DFT results

Ir<sub>5</sub>O<sub>8</sub> (P-1, no. 2) by the learned potential PET-MAD, at its own relaxed structure and not DFT's => MLIP-relaxed volume 11.02 Å3/atom, MLIP formation energy (MLIP-relaxed structures) -0.721 eV per atom, machine-learned force field energy above the hull of competing phases at MLFF-optimised geometries 152 meV atom⁻¹
V3Sb4 (Ibam) by the learned potential PET-OMATPES, at its own relaxed structure and not DFT's => MLIP-relaxed volume 20.11 Å3/atom, MLIP formation energy (MLIP-relaxed structures) -0.096 eV per atom, machine-learned force field energy above the hull of competing phases at MLFF-optimised geometries 87 meV atom⁻¹
W<sub>7</sub>N<sub>12</sub> (P-62m, no. 189) by the learned potential PET-MAD, at its own relaxed structure and not DFT's => MLIP-relaxed volume 12.45 Å3/atom, MLIP formation energy (MLIP-relaxed structures) -0.225 eV per atom, machine-learned force field energy above the hull of competing phases at MLFF-optimised geometries 227 meV atom⁻¹
Nb<sub>5</sub>Si<sub>6</sub> (P-1, no. 2) by the learned potential PET-MAD, at its own relaxed structure and not DFT's => MLIP-relaxed volume 15.87 Å3/atom, MLIP formation energy (MLIP-relaxed structures) -0.464 eV per atom, machine-learned force field energy above the hull of competing phases at MLFF-optimised geometries 164 meV atom⁻¹
ruthenium ditelluride (R-3m, no. 166) by the learned potential PET-MAD, at its own relaxed structure and not DFT's => MLIP-relaxed volume 26.37 Å3/atom, MLIP formation energy (MLIP-relaxed structures) -0.164 eV per atom, machine-learned force field energy above the hull of competing phases at MLFF-optimised geometries 230 meV atom⁻¹ [experiment: RuTe2 (pyrite type, Pa-3): formation enthalpy -179 kJ/mol (298 K); RuTe2 (Pnnm): volume 22.66 Å³/atom (diffraction)]
ZrSi<sub>2</sub>N<sub>4</sub> (R-3, no. 148) by the learned potential PET-MAD, at its own relaxed structure and not DFT's => MLIP-relaxed volume 12.06 Å3/atom, MLIP formation energy (MLIP-relaxed structures) -1.359 eV per atom, machine-learned force field energy above the hull of competing phases at MLFF-optimised geometries 96 meV atom⁻¹
ZnScNb<sub>2</sub>N<sub>4</sub> (R-3m, no. 166) by the learned potential PET-MAD, at its own relaxed structure and not DFT's => MLIP-relaxed volume 11.56 Å3/atom, MLIP formation energy (MLIP-relaxed structures) -1.235 eV per atom, machine-learned force field energy above the hull of competing phases at MLFF-optimised geometries 104 meV atom⁻¹
Pd5Te4 (I4/m) by the learned potential PET-MAD, at its own relaxed structure and not DFT's => MLIP-relaxed volume 21.77 Å3/atom, MLIP formation energy (MLIP-relaxed structures) -0.343 eV per atom, machine-learned force field energy above the hull of competing phases at MLFF-optimised geometries 56 meV atom⁻¹
TaRh<sub>3</sub>Ge<sub>3</sub> (Pnma, no. 62) by the learned potential PET-MAD, at its own relaxed structure and not DFT's => MLIP-relaxed volume 15.81 Å3/atom, MLIP formation energy (MLIP-relaxed structures) -0.369 eV per atom, machine-learned force field energy above the hull of competing phases at MLFF-optimised geometries 207 meV atom⁻¹
zirconium(IV) fluoride (P2<sub>1</sub>/c, no. 14) by the learned potential PET-MAD, at its own relaxed structure and not DFT's => MLIP-relaxed volume 12.02 Å3/atom, MLIP formation energy (MLIP-relaxed structures) -4.054 eV per atom, machine-learned force field energy above the hull of competing phases at MLFF-optimised geometries -1157 meV atom⁻¹ [experiment: ZrF4 (P42/m): volume 12.04 Å³/atom (293 K, diffraction); ZrF4 (monoclinic, C2/c): formation enthalpy -1911.3 kJ/mol (298 K)]
Tl4CO4 (I-4) by the learned potential PET-MAD, at its own relaxed structure and not DFT's => MLIP-relaxed volume 21.88 Å3/atom, MLIP formation energy (MLIP-relaxed structures) -0.856 eV per atom, machine-learned force field energy above the hull of competing phases at MLFF-optimised geometries 190 meV atom⁻¹
gold dioxide (P2<sub>1</sub>/c, no. 14) by the learned potential PET-MAD, at its own relaxed structure and not DFT's => MLIP-relaxed volume 11.30 Å3/atom, MLIP formation energy (MLIP-relaxed structures) 0.146 eV per atom, machine-learned force field energy above the hull of competing phases at MLFF-optimised geometries 262 meV atom⁻¹